RbFe2S3 (Cmcm): theory against experiment

Volume: measured: 23.52 Å³/atom (diffraction) | calculated: PBE 22.89 Å³/atom; MACE-MPA-0 (machine-learned potential) 22.08 Å³/atom; r2SCAN+rVV10 23.09 Å³/atom; r2SCAN 24.22 Å³/atom